PdCoSrO6 [#162] (+2% uniaxial strain parallel to [0001]) was studied in HSEsol (remark: doubtful), where its magnetic moment equals 0.1 μ_B/atom.
Within PBEsol+DMFT, AlFe3Ti2 [#123] is found to have a largest long-lived d-shell local moment in the paramagnetic state of 0.261 Bohr magnetons, a largest instantaneous d-electron local moment of 1.665 Bohr magnetons and a ratio of the quasiparticle effective mass to the band mass of 1.351.
Within RS-DDH, ordered Zn0.5Cd0.5Te [#115] (-1.5% uniaxial strain parallel to [110]) is found to have a calculated band gap of 1.5 eV.
Within HSE06, Pb3Mg2Se3S2 [#44] (+1.5% uniaxial strain parallel to [100]) is found to have a cell length a of 4.112 Å, a b-axis lattice constant of 5.911 Å, a c-axis length of 20.64 Å, a crystal density of 6.430 g/cc, a mean nearest-neighbour distance of 2.787 Å and a minimum first-shell distance around Pb of 2.849 Å.
Within HSE06+BSE, CaSnCl4 [C2/m] is found to have an index of refraction n at a wavelength of 589 nm accounting for electron-hole attraction of 2.206.
Within optB88-vdW, Ga3In3P5As [#156] (+2% uniaxial deformation along [1-100], cell otherwise fixed) is found to have a calculated minimum direct band gap of 0.387 eV.
C8H4As2 [#14] was studied in GAM (remark: doubtful: it includes the strain energy of another functional's geometry), where its enthalpy of formation equals 0.2 eV atom⁻¹.
niobium monoselenide [#194] (constrained to the NbS lattice) was studied in HSE06, where its electronic DOS in a window of about ±0.2 eV centered on the Fermi energy equals 0.475 states/eV per atom and its average Fermi velocity equals 7.121 10⁵ m/s.
PdCoTi6 [#139] was studied in SevenNet-l3i5 (machine-learned potential) (remark: doubtful: it relaxed to a cell whose proportions differ from the given one's by over 8%), where its elastic stiffness c44 equals 28.65 GPa, its Poisson's ratio (Voigt–Reuss–Hill average) equals 0.396, its longitudinal acoustic velocity (polycrystalline average) equals 5.347 km/s, its polycrystalline transverse sound velocity equals 2.215 km/s and its Debye temperature from elastic constants equals 298.4 K.
Within r2SCAN, Ag2CuNTe4 [I-4] is found to have a calculated band gap of 0.0 eV.
YGe2TaO8 [#119] (+3% uniaxial strain parallel to [001]) was studied in HSE03, where its calculated minimum direct band gap equals 4.803 eV.
Measurements on CoSi2 (Fm-3m) find a volume of 12.87 Å³/atom (diffraction). Within PET-OMat-S (machine-learned potential), cobalt disilicide [#140] is found to have a volume of 12 Å³ per atom.
Within GFN1-xTB (tight binding), ZrTaMo2S8 [Pmm2] (+1% biaxial strain in the (010) plane) (remark: doubtful: it relaxed to a cell whose proportions differ from the given one's by over 8%) is found to have a volume of 18 Å³ per atom.
Within PBEsol, Ag2Co [#139] is found to have a magnetic moment of 0.6 μ_B/atom.
Within r2SCAN, Cd2Li2TlRbTe4 [#21] is found to have a volume of 32 Å³ per atom.
TeAsBr [#12] was studied in evGW0@r2SCAN, where its calculated minimum direct band gap equals 1.680 eV.
PdTa2Sb3 [#115] was studied in HSE12s, where its calculated band gap equals 0.0 eV.
Within rVV10, ordered WSe1.5Te0.5 [#160] is found to have a volume of 23 Å³ per atom.
ordered HgS0.5Se0.5 [#160] (R3m configuration, 25% heteroatomic pairs) was studied in PET-OMat-S (machine-learned potential), where its volume equals 29 Å³ per atom.
SnZr2 [#140] was studied in PET-OMat-S (machine-learned potential), where its enthalpy of formation equals -0.4 eV atom⁻¹.
Within HSE06, Al2GaIn3N6 [#8] (remark: doubtful: it includes the strain energy of another functional's geometry) is found to have an E_rel (reference: Pm ordering, 50% unlike pairs) of 0.269 meV/atom.
Within r2SCAN, CdCa2PSb [#36] is found to have a calculated minimum direct band gap of 1.135 eV.
Hf2Mn3Ga [R-3m] was studied in r2SCAN-L, where its electronic DOS in a window of about ±0.2 eV centered on the Fermi energy equals 0.894 states/eV per atom.
Within r2SCAN, Nb2Mo5 [C2/m] (+3% biaxial strain in the (001) plane) is found to have a volume of 17 Å³ per atom.